Calculations on rock-salt tin antimonide in Fm-3m with r2SCAN meta-GGA yield an average volume per atom of 28.9 A^3/atom. In the lab, SnSb (Fm-3m) shows a volume of 28.79 Å³/atom (diffraction).

Calculations on cubic perovskite calcium titanate (at 2.5 GPa) with LAK yield an average volume per atom of 11.6 A^3/atom. Measurements on CaTiO3 (Pnma) at ambient pressure find a volume of 11.17 Å³/atom (298 K, diffraction).

Calculations on GaN in P63/mmc with PBE+D3 yield an average volume per atom of 9.9 A^3/atom. Measurements on GaN (P63mc) find a volume of 11.52 Å³/atom (diffraction).

With MACE-MPA-0 (machine-learned potential), we obtain for Ru2SiO in P-6m2 an average volume per atom of 12.1 A^3/atom.